| formula | symmetry | case | observed | method | average volume per atom [Å³/atom] |
|---|---|---|---|---|---|
| fluorite-type CoSi₂ | Fm3̄m, cubic | P = 20 GPa | CoSi2 (Fm-3m) at ambient pressure: volume = 12.87 Å³/atom (diffraction) | GFN1-xTB (tight binding) | 12.5 |
| D022-TiGa₃ | - | -0.5% isotropic strain within the (001) plane | unstrained TiGa3 (I4/mmm): volume = 15.75 Å³/atom (diffraction) | DFT-PBEsol | 15.1 |
| CuAu-ordered InGaSb₂ | - | - | - | DFT-PBEsol | 31.6 |
| NaAlGa intermetallic | P4/nmm, tetragonal | - | - | DFT-r2SCAN | 21.4 |
| calcium nickel silicide CaNi₂Si₂ | I4/mmm, tetragonal | - | - | DFT-r2SCAN | 15.1 |
| rock-salt YS | - | - | volume = 20.65 Å³/atom (diffraction) | DFT-r2SCAN | 21.1 |
| chalcopyrite LiGaTe2 | I-42d | - | - | PET-OMAD-S (machine-learned potential) | 29.3 |
| barium silicide BaSi | Cmcm, orthorhombic | - | volume = 30.97 Å³/atom (diffraction) | DFT-r2SCAN | 31.6 |
| Co₂IrAl₃ intermetallic | P3̄m1, trigonal | - | - | DFT (LDA) | 11.7 |
| AlBNP | P3m1, trigonal | -0.5% [112̄0] uniaxial strain | - | DFT (LDA) | 11.2 |
| ThCr2Si2-type BaCu₂S₂ | - | - | BaCu2S2 (Pnma): volume = 19.67 Å³/atom (diffraction) | PW91 | 19.6 |
| NbTiCN | P3m1, trigonal | - | - | AM05 | 10.7 |
| Hf | Fm3̄m, cubic | - | Hf (P63/mmc): volume = 22.38 Å³/atom (diffraction) | DFT-r2SCAN | 22.4 |
| rock-salt ZrN | - | - | volume = 11.99 Å³/atom (diffraction) | DFT-PBE | 12.1 |
| magnesium zinc oxide MgZnO₂ | P4̄m2, tetragonal | -1% isotropic strain within the (100) plane | - | PBE+rVV10L | 12.0 |
| zinc-blende GaN | - | - | GaN (P63mc): volume = 11.52 Å³/atom (diffraction) | GFN1-xTB (tight binding) | 12.9 |
| scandium aluminum nitride ScAl₂N₃ | P3m1, trigonal | - | - | DFT-PBE | 12.0 |
| Mg2H3F | Imma | - | - | DFT-PBE | 10.6 |
| C40 VSi2 | P6422 | - | volume = 12.82 Å³/atom (diffraction) | DFT-PBEsol | 12.5 |
| Al₂PAs | P3m1, trigonal | +2.4% isotropic strain within the (112̄0) plane | - | DFT-PBE | 23.0 |
| NbCo2Al | P4/mmm | - | - | DFT-PBEsol | 12.5 |
| tetragonal Pt₂Si | - | P = 1.5 GPa | Pt2Si (I4/mmm) at ambient pressure: volume = 15.49 Å³/atom (diffraction) | RPBE | 15.9 |
| NiB | Cmcm | +2% biaxial strain in the (001) plane | unstrained NiB (Cmcm): volume = 8.02 Å³/atom (diffraction) | DFT-PBEsol | 8.0 |
| TaCoCuAl intermetallic | P4mm, tetragonal | - | - | DFT-PBEsol | 13.0 |
| AlB2-type ScB₂ | - | - | volume = 10.08 Å³/atom (diffraction) | DFT-PBEsol | 9.9 |
| lead mercury oxide PbHgO₂ | R3̄m, rhombohedral | - | - | DFT-PBEsol | 20.4 |
| PtAgCu₂ intermetallic | I4̄m2, tetragonal | - | - | MACE-MPA-0 (machine-learned potential) | 14.5 |
| fluorite-type LuH₂ | - | - | volume = 10.62 Å³/atom (diffraction) | DFT (LDA) | 9.9 |
| hexagonal La2O2S | P-3m1 | - | volume = 19.70 Å³/atom (diffraction) | DFT-PBEsol | 19.2 |
| zirconium tantalum carbide ZrTaC₂ | P4/mmm, tetragonal | (1+1) SL | - | DFT-PBEsol | 11.7 |
| TiNbTaAl₅ intermetallic | P4/mmm, tetragonal | - | - | PET-MAD-S 1.6 (machine-learned potential) | 16.4 |
| NaCl-type KH | - | - | volume = 23.15 Å³/atom (diffraction) | DFT-r2SCAN | 22.5 |